formula & space group & system & theory & mean atomic volume [Å3/atom] & measured \\
\hline
Zr$_5$FeAu$_2$ & P4mm & - & r²SCAN & 20.0 & - \\
Ti$_2$RuO$_5$ & Pmn2$_1$ & - & r2SCAN+U & 10.7 & - \\
TaFe$_2$Rh & Fm-3m & - & r²SCAN & 13.9 & - \\
Ta$_2$S$_5$ & P2$_1$/m & - & r2SCAN+rVV10 & 19.3 & - \\
Gd$_3$TiO$_6$ & I-4m2 & - & r2SCAN+U & 13.8 & - \\
AuInMoS$_4$ & P-3 & - & r2SCAN+rVV10 & 24.6 & - \\
La$_3$BiO$_6$ & Cmc2$_1$ & - & r²SCAN & 17.2 & - \\
Nb$_3$Pd$_4$C$_3$ & P-3 & - & r²SCAN & 13.1 & - \\
V$_4$BeC$_4$ & I4/m & - & GGA-PBEsol & 9.4 & - \\
InTi4N5 & I4/m & - & r²SCAN & 10.2 & - \\
Co$_3$MnSe$_4$ & I4/mmm & - & r2SCAN+rVV10 & 17.7 & - \\
gahnite (zinc aluminate) & - & - & r²SCAN & 9.4 & volume 9.44 Å³/atom (diffraction) \\
Sr$_2$Ag$_2$O$_3$ & Pmmn & - & r²SCAN & 19.8 & - \\
Ag$_2$PtMoTe$_6$ & P-6 & - & r2SCAN+rVV10 & 26.0 & - \\
CaCu$_4$O$_3$ & Ima2 & - & r²SCAN & 12.6 & - \\
Co$_3$Cu$_2$H$_3$ & I4/mmm & - & r²SCAN & 7.9 & - \\
Sr$_2$AgHgSnSb & P3m1 & - & r2SCAN+rVV10 & 28.9 & - \\
CoSn$_2$Si$_2$ & P-3 & - & r²SCAN & 20.5 & - \\
Y$_2$Cu$_3$As$_4$ & P4/nmm & - & r2SCAN+rVV10 & 17.8 & - \\
WMnCo$_2$ & P3m1 & - & r²SCAN & 12.4 & - \\
HfZr3C2 & Cmmm & - & r²SCAN & 17.2 & - \\
W$_2$Au$_3$P$_5$ & Pmn2$_1$ & - & r2SCAN+rVV10 & 16.2 & - \\
Li10Fe6V(PO4)8 & P1 & - & r2SCAN+U & 10.3 & - \\
Cu$_{13}$Si$_{12}$O$_{12}$ & C222 & no spin & r²SCAN & 13.5 & - \\
ScSn$_2$Bi$_3$ & P-3m1 & - & r2SCAN+rVV10 & 29.9 & - \\
HfNiAs$_2$ & Pbam & - & r2SCAN+rVV10 & 16.4 & - \\
KBaCu$_2$Ti$_2$S$_6$ & Amm2 & - & r²SCAN & 20.1 & - \\
ZrWSe$_4$ & P2$_1$/m & - & r2SCAN+rVV10 & 23.2 & - \\
CoGeNS2 & Pmm2 & - & r2SCAN+rVV10 & 15.3 & - \\
Sc$_2$GaTiO$_6$ & P1 & - & r2SCAN+U & 11.1 & - \\
ordered Sn$_{0.25}$Si$_{0.75}$ & P1 & - & r²SCAN & 24.0 & - \\
SmNi3Al4O12 & Im-3 & - & r²SCAN & 9.0 & - \\